1. LiO8 in C2: AM05 volume 10.8 A^3/atom
2. Lu2Pt2Ga in C2/m: DFT-HSE06 volume 19.9 A^3/atom
3. HgCd3STe3 in Amm2: DFT-r2SCAN volume 32.8 A^3/atom
4. Ru2Cu in R32: optB88-vdW volume 13.3 A^3/atom
5. Rb3BAs2 in C2/c: DFT (LDA) volume 31.7 A^3/atom; vs measured: volume 34.62 Å³/atom (diffraction)
6. famatinite (Cu3SbS4): DFT-PBEsol volume 18.9 A^3/atom; vs measured: volume 19.55 Å³/atom (diffraction)
7. TaWRu3Co3 in P4mm: DFT-PBEsol volume 12.8 A^3/atom
8. Y4Ru3Pd in P4/mmm: rMS-RPBEl volume 20.1 A^3/atom